crystal  symmetry  case  method  result  expt.
Hf1 Te8 Ti1 Zr2  No. 10  under 8 GPa pressure  r2SCAN+D3(BJ)  a 6.482 angstrom; lattice parameter b 3.733 angstrom; c-axis lattice parameter 12.47 angstrom; crystallographic density Dx 7.869 g/cm3; ⟨dNN⟩ 2.783 angstrom; distance from hafnium to the closest atom in its first coordination shell 2.791 angstrom  -
Co1 Sn8  No. 189  -  r2SCAN  a 8.081 angstrom; c-axis lattice parameter 4.016 angstrom; crystallographic density Dx 7.375 g/cm3; ⟨dNN⟩ 2.853 angstrom  -
alpha-PbO2-type GeO2  Pbcn  -  HSE06  a 4.307 angstrom; lattice parameter b 5.316 angstrom; c-axis lattice parameter 4.761 angstrom; crystallographic density Dx 6.375 g/cm3; ⟨dNN⟩ 1.862 angstrom; distance from germanium to the closest atom in its first coordination shell 1.862 angstrom  GeO2 (amorphous): density = 3.667 g/cm³
Sc2CdS4  Fd-3m  -  r2SCAN  a 10.79 angstrom; crystallographic density Dx 3.500 g/cm3; ⟨dNN⟩ 2.545 angstrom  a = 10.726 Å (experimental value from ICSD)
Cu3 Hf2 Pt3  No. 47  under 3 GPa pressure  r2SCAN  a 3.944 angstrom; lattice parameter b 3.993 angstrom; c-axis lattice parameter 7.620 angstrom; crystallographic density Dx 15.67 g/cm3; ⟨dNN⟩ 2.736 angstrom; distance from platinum to the closest atom in its first coordination shell 2.737 angstrom  -
Li1 S3 Ta1  No. 62  biaxial ε∥ = +2%, (010) plane  r2SCAN  a 6.197 angstrom; lattice parameter b 11.11 angstrom; c-axis lattice parameter 5.852 angstrom; crystallographic density Dx 4.682 g/cm3; ⟨dNN⟩ 2.339 angstrom; distance from lithium to the closest atom in its first coordination shell 2.535 angstrom  -
TiCuAgF8  P3m1  at 8 GPa  r2SCAN  a 6.200 angstrom; c-axis lattice parameter 3.957 angstrom; crystallographic density Dx 4.679 g/cm3; ⟨dNN⟩ 1.895 angstrom; distance from fluorine to the closest atom in its first coordination shell 1.843 angstrom; maximum distance from F to its first-shell neighbors 1.984 angstrom  -
layered perovskite Sr2Nb2O7  No. 36  -  r2SCAN  a 3.964 angstrom; lattice parameter b 26.90 angstrom; c-axis lattice parameter 5.737 angstrom; crystallographic density Dx 5.135 g/cm3; ⟨dNN⟩ 2.013 angstrom; distance from strontium to the closest atom in its first coordination shell 2.469 angstrom  a = 3.933, b = 26.726, c = 5.683 Å (diffraction, on the paper's own axes), density = 5.1 g/cm³ (X-ray density)